When At2 Ba1 (#164) is calculated with PET-MAD-S 1.6+D3(BJ) (machine-learned potential), the minimum optical phonon frequency ω_min at the Γ point (imaginary modes negative) is 43.60 cm⁻¹.
When Ag1 Mn2 Se4 Sn1 (#121) is calculated with HSE06 (remark: doubtful: the cells may be in different spin or electronic states, so their differences needn't come from the stated change), the total magnetic moment per atom is 0.12 Bohr magnetons per atom.
We ran OFR2 on B19 TiPt (#51) ((100) in-plane biaxial strain of -1%) and found that its electronic density of states near the Fermi level (within about 0.2 eV) is 0.908 states/eV per atom and its average Fermi velocity is 3.609 10⁵ m/s.
When Co3 Ni4 Ru1 Si4 (#8) is calculated with r2SCAN+rVV10, the total magnetic moment per atom is 0.34 Bohr magnetons per atom.
We ran HISS on Ag5 Au2 (#139) ((100) in-plane biaxial strain of +2%) (remark: doubtful: the k-mesh, or the interpolation on it, may be too coarse) and found that its electronic density of states near the Fermi level (within about 0.2 eV) is 0.190 states/eV per atom.
When Ga1 Li1 S2 (#122) is calculated with HSE06, the ΔH_f is -1.14 eV atom⁻¹.
We ran CAM-B3LYP+SOC on KLuTe2 (P63/mmc) and found that its elastic stiffness coefficient c33 is 53.24 GPa, its elastic stiffness coefficient c44 is 15.49 GPa, its Poisson's ratio ν_H in the Hill approximation is 0.244, its longitudinal wave speed c_L in a polycrystal is 3.169 km/s, its speed of sound (shear waves, polycrystal) is 1.845 km/s and its Debye temperature from elastic wave velocities is 185.8 K.
We ran r2SCAN+D3(BJ) on Pd1 S6 Ti2 (#2) and found that its ΔH_f is -1.07 eV atom⁻¹.
When K2NiF4-type Ca2GeO4 (uniaxial strain ε = +1.5% along [110]) is calculated with LDA, the E(ε) − E(0) is 1.696 meV atom⁻¹ and the uniaxial stress (tension positive) is 3.341 GPa.
When β-ZrSi (uniaxial strain ε = +2.25% along [100]) is calculated with r2SCAN-L, the electronic density of states near the Fermi level (within about 0.2 eV) is 0.276 states/eV per atom, the average Fermi velocity is 4.534 10⁵ m/s, the E(ε) − E(0) is 4.455 meV atom⁻¹ and the uniaxial stress (tension positive) is 3.689 GPa.
When C1 Ge7 Si2 (#160) is calculated with HLE17, the calculated E_gap is 0.00 eV.
We ran MS-B86bl on C1 Si2 Sn9 (#156) (uniaxial strain ε = -1.6% along [1-100]) and found that its calculated E_gap is 0.00 eV.
We ran PBEsol on quaternary Heusler TiFeCoAl and found that its bulk modulus K is 207 GPa.
We ran optB88-vdW on Po3 Te1 Y4 (#221) and found that its electronic density of states near the Fermi level (within about 0.2 eV) is 0.649 states/eV per atom.
We ran HSE06 on Ag1 As1 Pb1 S4 (#82) (remark: doubtful: two programs disagree under PBEsol) and found that its volume per atom is 29.8 Å³ per atom.
When Bi2 Fe1 O6 Ru1 (#123) is calculated with PBEsol, the electronic density of states near the Fermi level (within about 0.2 eV) is 0.459 states/eV per atom, the electron spin polarization in an energy window around E_F is -49.14 % and the max. atomic spin moment m_s is 3.326 Bohr magnetons.
When C5H4P2O3Se2 (#2) is calculated with r2SCAN+D3(BJ), the ΔH_f is -0.12 eV atom⁻¹.
We ran PBEsol on Fe2Rh8Zn2SnPb3 (I4/mmm) (-0.8% uniaxial strain along [001]) and found that its average transverse strain is 0.346 %.
When Cd4HgSe2Te3 (R3m) is calculated with Stillinger-Weber (force field) (remark: without LO-TO splitting), the highest phonon wavenumber at q = 0 (without LO–TO splitting) is 239 cm⁻¹.
When Co4 Cu1 Pd1 (#174) is calculated with r2SCAN, the ΔH_f is 0.08 eV atom⁻¹.
We ran LDA on Mo6 Ta1 (#69) and found that its electronic density of states near the Fermi level (within about 0.2 eV) is 0.528 states/eV per atom.
We ran LAK on ScNiCr2O6 (R3) (remark: not the ground state) and found that its total magnetic moment per atom is 0.70 Bohr magnetons per atom.
When Mg3 Se3 Te4 Zn4 (#160) is calculated with PBEsol, the hole effective mass m_h* harmonically averaged over directions is 0.330 mₑ.
When ilmenite-type ZnSnO3 (R-3) (-3% uniaxial strain along [0001], other dimensions held) is calculated with rigid-ion Morse (force field), the E(ε) − E(0) is 7.790 meV atom⁻¹ and the uniaxial stress (tension positive) is -7.649 GPa.
When VSTe (I212121) is calculated with SCAN+rVV10, the volume per atom is 27.4 Å³ per atom.
When WV2O6 (P42/mnm) (+1.5% uniaxial strain along [100], other dimensions held) is calculated with HSE06, the max. atomic spin moment m_s is 1.641 Bohr magnetons. When unstrained WV2O6 (P42/mnm) is measured, the ordered moment is 0.9 μB (for V, neutron powder diffraction).
When Br2 Hg1 (#36) is calculated with GW (G0W0 from PBE), the calculated smallest direct gap is 3.846 eV. As measured, Br2 Hg1 (Cmc21) has a band gap of 3.5 eV (end member of Hg(Br,I)2 series).
When C3 Sn2 (#44) is calculated with rev-vdW-DF2, the electronic density of states near the Fermi level (within about 0.2 eV) is 0.227 states/eV per atom.
When Cd7 S6 Se2 Zn1 (#156) is calculated with TPSS (remark: doubtful: it includes the strain energy of another functional's geometry), the ΔH_f is -0.62 eV atom⁻¹.
When O6 Ru1 Sr2 Zr1 (#87) is calculated with LDA, the total magnetic moment per atom is 0.20 Bohr magnetons per atom.
We ran rev-vdW-DF2 on Co5 Ir1 Mo2 (#38) and found that its calculated E_gap is 0.00 eV.
When F8 Lu1 Sr1 Y1 (#12) is calculated with r2SCANh (remark: doubtful: it includes the strain energy of another functional's geometry), the relative energy vs. C2 ordering is -2.242 meV atom⁻¹.